formula; space group; case; method; result; expt.
Zn2SSe; #160; -; DFT-LDA; calculated band gap 1.34 eV; -
CdMgPI; #156; +0.5% (0001) biaxial strain; HSE06 hybrid DFT; calculated band gap 1.17 eV; -
Zn2Mg2SSe3; #6; -; HSE06@PBE; calculated band gap 2.81 eV; -
GeCrTe3; R-3; +1% biaxial strain in the (0001) plane; SevenNet-l3i5+D3(BJ) (machine-learned potential); volume 27.1 Å³/atom; unstrained GeCrTe3 (R-3): volume = 27.36 Å³/atom (270 K, diffraction)
Fe2PtNi; P2/m; +1.5% uniaxial strain along [010]; DFT (PBE); "density of states within about 0.2 eV of the Fermi level 0.920 states/eV per atom; spin polarisation near the Fermi level -60.88 %; largest spin moment on one atom 2.851 μB; energy relative to the unstrained cell 1.767 meV/atom; uniaxial stress, positive in tension 2.461 GPa"; -
FeIr intermetallic; #166; -1.5% (0001) biaxial strain; DFT (PBEsol); "largest spin moment on one atom 2.460 μB; energy relative to the unstrained cell 12.68 meV/atom; mean in-plane stress, positive in tension -10.65 GPa"; -
Sn3SiC4; #215; +1% (001) biaxial strain; PW91; hole mass (harmonic mean over directions) 0.508 m_e; -
gallium aluminum nitride (GaAlN2); #156; -; RPBE; calculated smallest direct gap 2.825 eV; -